Crystal  Space group  System  expt.  Theory  Remark  Cell volume per atom [Å^3/atom]
Y2Sc2InN5  #160  -  -  PBE  -  13.1
W4Se3Te5  P3m1  -  -  rev-vdW-DF2  -  23.6
Ti3C2Ge MAX phase  -  -2% [1-100] uniaxial strain  -  PET-OMAD-S (machine-learned potential)  -  11.9
HfTi2N3  #164  -  -  PET-MAD-S 1.6 (machine-learned potential)  -  10.3
Si3Ge2Sn  P3m1  -  -  PET-OMat-S (machine-learned potential)  -  23.9
Fe7Co6Ni  #10  ε_biax = +0.5% in the (001) plane  -  MEAM (force field)  -  11.7
YIn2N3  P-3m1  -  -  WC  -  13.1
Y2InGaSe6  #187  P = 6 GPa  -  PBEsol  -  24.8
CdNiFe4O8  #160  -  -  PBE+U  -  11.6
TiSi4C5  #160  P = 6 GPa  -  LDA  -  10.4
α-Ga  -  +2% [010] uniaxial strain  unstrained Ga (Cmce): volume = 19.47 Å³/atom (diffraction)  PET-OMat-S (machine-learned potential)  -  20.4
zinc-blende GaN  #216  P = 4 GPa  GaN (P63mc) at ambient pressure: volume = 11.52 Å³/atom (diffraction)  SevenNet-0 (machine-learned potential)  -  11.5
ZrVSiGe  Pmm2  -1.2% biaxial strain in the (001) plane  -  MACE-MPA-0 (machine-learned potential)  doubtful: it relaxed to a cell whose proportions differ from the given one's by over 8%  16.7
Cs2PNO6  #6  ε_biax = -1% in the (100) plane  -  PET-MAD-S 1.6 (machine-learned potential)  doubtful: it relaxed to a cell whose proportions differ from the given one's by over 8%  21.4
B3SbAs2  #44  -  -  PET-MAD-S 1.6 (machine-learned potential)  -  15.1
TaW4  #12  -  -  PBE  -  16.3